* monoclinic SnW3Se5Te3 (#6), uniaxial strain ε = -4.5% along [010]: PBE+D3(BJ) longest distance from W to its first shell of neighbours 2.775 Å, mean transverse strain 0.927 %
* triclinic Ag2MgSiS4 (#1): hybrid DFT (HSE06) (remark: doubtful: it includes the strain energy of another functional's geometry) energy relative to the I-4 order 27.67 meV/atom
* L12 SnPt3 (#221): DFT-PBEsol (remark: doubtful: it includes the strain energy of another functional's geometry) formation energy -0.41 eV per atom [experiment: formation enthalpy -200 kJ/mol (give or take 0.022, at 298 K, by direct calorimetry)]
* orthorhombic SnTiPb2O6 (#25): SevenNet-l3i5 (machine-learned potential) (remark: without LO-TO splitting) highest zone-center phonon frequency 669 cm⁻¹